Calculations on VPt<sub>4</sub>Pd<sub>2</sub> in C2/m, monoclinic with r2SCAN yield a ΔH<sub>f</sub> of -0.27 eV atom⁻¹.
With r2SCAN, we obtain for Sn<sub>2</sub>HgBi<sub>2</sub> in P-1, triclinic (remark: doubtful: it includes the strain energy of another functional's geometry) a ΔH<sub>f</sub> of 0.13 eV atom⁻¹.
Calculations on La<sub>3</sub>Rh<sub>2</sub>PtSn<sub>3</sub> in P-62m, hexagonal with HSE06 (remark: doubtful: it includes the strain energy of another functional's geometry) yield a ΔH<sub>f</sub> of -1.10 eV atom⁻¹.
With r²SCAN+rVV10, we obtain for InCu3O2 in Ibam a ΔH<sub>f</sub> of -0.50 eV atom⁻¹.
Calculations on ZrSn<sub>4</sub>S<sub>2</sub>Se<sub>8</sub> in Cm, monoclinic with HSE06+D3(BJ) (remark: doubtful: it includes the strain energy of another functional's geometry) yield a ΔH<sub>f</sub> of -0.66 eV atom⁻¹.
Calculations on Ta2Re5 in C2/m with PET-OMAD-S (machine-learned potential) yield a ΔH<sub>f</sub> of -0.04 eV atom⁻¹.
Calculations on SrPdTe in I4<sub>1</sub>md, tetragonal with optB88-vdW (remark: doubtful: it includes the strain energy of another functional's geometry) yield a ΔH<sub>f</sub> of -1.10 eV atom⁻¹.
With HSE06, we obtain for CaMgAg5 in I-4m2 a ΔH<sub>f</sub> of -0.20 eV atom⁻¹.
Calculations on Ag<sub>5</sub>Al in P-3m1, trigonal with r²SCAN+SOC (remark: doubtful: it includes the strain energy of another functional's geometry) yield a ΔH<sub>f</sub> of -0.01 eV atom⁻¹.
Calculations on La<sub>2</sub>Rh<sub>3</sub>NiAs<sub>4</sub> in P-4m2, tetragonal with PET-OMat-S (machine-learned potential) yield a ΔH<sub>f</sub> of -0.91 eV atom⁻¹.
With AM05, we obtain for Zr<sub>5</sub>Se<sub>2</sub>S<sub>2</sub> in C2/m, monoclinic (remark: doubtful: it includes the strain energy of another functional's geometry) a ΔH<sub>f</sub> of -1.34 eV atom⁻¹.
Calculations on Ti<sub>2</sub>Ta<sub>2</sub>Zn in Fmmm, orthorhombic with PET-OMat-S (machine-learned potential) yield a ΔH<sub>f</sub> of -0.04 eV atom⁻¹.
Calculations on Ti3Ni4Ge2Si2 in Immm with SevenNet-l3i5 (machine-learned potential) yield a ΔH<sub>f</sub> of -0.72 eV atom⁻¹.
As measured, Cr23C6 (Fm-3m) has a formation enthalpy of -87.2 kcal/mol (298 K). With SCAN, we obtain for Cr<sub>23</sub>C<sub>6</sub> in Fm-3m, cubic (remark: doubtful: it includes the strain energy of another functional's geometry) a ΔH<sub>f</sub> of -0.06 eV atom⁻¹.
With r²SCAN+SOC, we obtain for Rb<sub>2</sub>GeBr<sub>2</sub>I<sub>2</sub> in I4/mmm, tetragonal (remark: doubtful: it includes the strain energy of another functional's geometry) a ΔH<sub>f</sub> of -1.39 eV atom⁻¹.
Calculations on Hf<sub>3</sub>SnSe<sub>8</sub> in P2/m, monoclinic with rVV10 yield a ΔH<sub>f</sub> of -1.00 eV atom⁻¹.
Calculations on ordered Sc<sub>2</sub>Co<sub>3</sub>In<sub>0.5</sub>Ga<sub>0.5</sub> in P-3m1, trigonal with PET-OMat-S (machine-learned potential) yield a ΔH<sub>f</sub> of -0.34 eV atom⁻¹.
With rVV10, we obtain for ordered BTe<sub>0.25</sub>Se<sub>0.75</sub>S in P1, triclinic a ΔH<sub>f</sub> of -0.21 eV atom⁻¹.
Calculations on MgCu<sub>4</sub>Bi in F-43m, cubic with LDA yield a ΔH<sub>f</sub> of 0.01 eV atom⁻¹.
With PET-MAD-S 1.6 (machine-learned potential), we obtain for Sc<sub>3</sub>AsTe in P2<sub>1</sub>/m, monoclinic a ΔH<sub>f</sub> of -1.18 eV atom⁻¹.
When MoTe2 (P21/m) is measured, the formation enthalpy is -84 kJ/mol, or -0.2902 eV/atom (powder, 298.15 K, quoted from O'Hare and Hope). With LDA, we obtain for beta-molybdenum ditelluride (remark: doubtful: it includes the strain energy of another functional's geometry) a ΔH<sub>f</sub> of -0.26 eV atom⁻¹.
With MACE-MPA-0 (machine-learned potential), we obtain for Sc<sub>5</sub>SiSe<sub>5</sub> in C2/m, monoclinic a ΔH<sub>f</sub> of -1.53 eV atom⁻¹.
Calculations on ordered Hf<sub>5</sub>Mo<sub>0.5</sub>W<sub>0.5</sub>Cu<sub>2</sub> in Cmmm, orthorhombic with BEEF-vdW (remark: doubtful: it includes the strain energy of another functional's geometry) yield a ΔH<sub>f</sub> of 0.02 eV atom⁻¹.
With LDA, we obtain for AuAg<sub>8</sub> in I4/mmm, tetragonal (remark: doubtful: it includes the strain energy of another functional's geometry) a ΔH<sub>f</sub> of 0.01 eV atom⁻¹.
Calculations on Zr3TiSe2Te6 in P2/m with rev-vdW-DF2 yield a ΔH<sub>f</sub> of -0.95 eV atom⁻¹.
Calculations on BiSbSe<sub>4</sub> in P-1, triclinic with PET-MAD-S 1.6+D3(BJ) (machine-learned potential) yield a ΔH<sub>f</sub> of -0.29 eV atom⁻¹.
With SCAN+rVV10, we obtain for Cd2MgZn3O6 in Cm (remark: doubtful: it includes the strain energy of another functional's geometry) a ΔH<sub>f</sub> of -1.72 eV atom⁻¹.
Calculations on Hf2ZrS4Te2 in C2/m with r²SCAN+SOC (remark: doubtful: it includes the strain energy of another functional's geometry) yield a ΔH<sub>f</sub> of -1.54 eV atom⁻¹.
Calculations on FePtNi in C2 with r2SCAN yield a ΔH<sub>f</sub> of -0.22 eV atom⁻¹.
With PBEsol, we obtain for ordered Co<sub>2</sub>Si<sub>0.5</sub>Ge<sub>0.5</sub> in Pmn2<sub>1</sub>, orthorhombic a ΔH<sub>f</sub> of -0.36 eV atom⁻¹.
With vdW-DF-cx, we obtain for LaYAl<sub>2</sub>O<sub>6</sub> in Imm2, orthorhombic (remark: doubtful: it includes the strain energy of another functional's geometry) a ΔH<sub>f</sub> of -3.67 eV atom⁻¹.
With r2SCAN, we obtain for NaTmS2 in R-3m a ΔH<sub>f</sub> of -2.05 eV atom⁻¹.